First-principles data

crystal; symmetry; system; method; result; experiment
C14 TiCr2; P63/mmc; -; GGA-PBE; mean atomic volume 13.5 A^3/atom; volume 14.05 Å³/atom (diffraction)
zircon-type LuVO4; I41/amd; -; HSE; highest Γ-point phonon frequency including LO-TO splitting 995 cm^-1; -
La3CuO2S3; Pnma; on the r2SCAN structure; TASK; theoretical min. direct gap 1.72 eV; -
InTe; Fm-3m; -; B3LYP; unit-cell parameter a 6.390 Å; a = 6.16 Å (diffraction)
ferrite (Fe); -; -; r2SCAN0; net spin moment 2.88 μ_B/atom; saturation moment per atom 2.219 μB (bcc, extrapolated to 0 K)
monoclinic GeP; -; -; HSE06+D3; theoretical band gap E_g 0.71 eV; band gap 0.9 eV
orthorhombic SnSe; Pnma; -; r²SCAN; "isotropic modulus of elasticity E 39.0 GPa; elastic stiffness c11 40.9 GPa; elastic stiffness c12 9.4 GPa; elastic stiffness c13 12.4 GPa; elastic stiffness c33 26.5 GPa; elastic stiffness c44 28.9 GPa"; Young's modulus 39 GPa (α)
PrFe4P12; Im-3; -; r2SCANh; ΔH_f -0.45 eV atom⁻¹; -